## Sc3MnC4 in Immm, spin-unpolarized
DFT-r2SCAN results
crystallographic density Dx: 4.44 g/cc
crystal binding energy relative to isolated atoms: 6.20 eV/atom
DOS at EF: 0.31 per eV per atom

## molybdenum borocarbide in Cmcm, spin-unpolarized
DFT-r2SCAN results
crystallographic density Dx: 8.63 g/cc
crystal binding energy relative to isolated atoms: 6.55 eV/atom
DOS at EF: 0.363 per eV per atom
experiment: Mo2BC (Cmcm): density = 8.74 g/cm³ (from unit cell)

## Y2GeI2 in R-3m
r2SCAN+D4 results
work function difference ΔΦ between the two faces of a free-standing layer: 0.00 eV

## LaPtBN in P4/nmm
DFT-PBE results
V/N: 15 Å^3/atom

## Sc2HfCo2 in I4/mmm
DFT-PBE results
V/N: 18 Å^3/atom

## Cu3Mo4Te8Br3 in R3
DFT-r2SCAN results
crystallographic density Dx: 6.58 g/cc
formation energy with respect to competing phases: 69 meV atom⁻¹
crystal binding energy relative to isolated atoms: 3.42 eV/atom

## K2LiCuO2 in Fmmm
DFT-r2SCAN results
V/N: 20 Å^3/atom

## Ba2TiVO6 in P4/mmm
DFT-r2SCAN results
crystallographic density Dx: 6.25 g/cc
formation energy with respect to competing phases: 48 meV atom⁻¹
crystal binding energy relative to isolated atoms: 6.22 eV/atom
DOS at EF: 0.16 per eV per atom

## CaMnTeO6 in P312
r2SCAN+U results
total magnetic moment per atom: 0.0 μB per atom

## Na2Ni3MnO8 in C2/m
DFT-r2SCAN results
V/N: 11 Å^3/atom

## Ba2BiScO6 in Fm-3m
DFT-PBE results
crystallographic density Dx: 6.86 g/cc
formation energy with respect to competing phases: -68 meV atom⁻¹
crystal binding energy relative to isolated atoms: 5.32 eV/atom

## Sm4Mg13Ni4Cd3 in Cmmm
DFT-r2SCAN results
remark: 4f moments left out
total magnetic moment per atom: 0.0 μB per atom

## MnP-type iron arsenide in Pnma
DFT-r2SCAN results
largest local moment: 2.02 Bohr magnetons
saturation magnetisation μ_0M_s: 0.00 T
modulus of the electron spin polarization P(EF): 0.0 %
energy change from FM to the most stable non-FM ordering: -148 meV per magnetic atom
experiment: ordered moment = 0.5 μB (for Fe, taking the order as a simple spiral, at 4 K, by neutron diffraction, on a powder)

## SrReO2F2 in Pc
DFT-r2SCAN results
V/N: 14 Å^3/atom

## CeMg2Si2 in P4/mmm
DFT-r2SCAN results
crystallographic density Dx: 3.88 g/cc
formation energy with respect to competing phases: -9 meV atom⁻¹
crystal binding energy relative to isolated atoms: 3.82 eV/atom
DOS at EF: 0.82 per eV per atom

## yttrium antimonide in R-3m
r2SCAN+rVV10 results
V/N: 30 Å^3/atom
experiment: YSb (Fm-3m): volume = 29.28 Å³/atom (diffraction)

## Na2Ag2IrO4 in P4_2/m
DFT-r2SCAN results
largest local moment: 1.08 Bohr magnetons
saturation magnetisation μ_0M_s: 0.00 T
energy change from FM to the most stable non-FM ordering: -78 meV per magnetic atom

## ScCuSn in F-43m, spin-unpolarized
DFT-PBE results
crystallographic density Dx: 6.21 g/cc
crystal binding energy relative to isolated atoms: 4.15 eV/atom
DOS at EF: 0.18 per eV per atom

## K4CoH6 in Im-3m
DFT-r2SCAN results
total magnetic moment per atom: 0.0 μB per atom

## AgInP2Se6 in P-31c
r2SCAN+rVV10 results
crystallographic density Dx: 5.14 g/cc
formation energy with respect to competing phases: -21 meV atom⁻¹
crystal binding energy relative to isolated atoms: 3.23 eV/atom

## PbGeF6 in R-3
DFT-r2SCAN results
ΔHf: -2.7 eV/atom

## LaZn2 in Fd-3m
DFT-PBE results
crystallographic density Dx: 6.98 g/cc
crystal binding energy relative to isolated atoms: 2.48 eV/atom
DOS at EF: 0.48 per eV per atom

## MgPtH6 in Fm-3m
DFT-HSE06 results
calculated energy gap: 3.0 eV

## H2TeO4 in P21/c
r2SCAN+rVV10 results
ΔHf: -1.1 eV/atom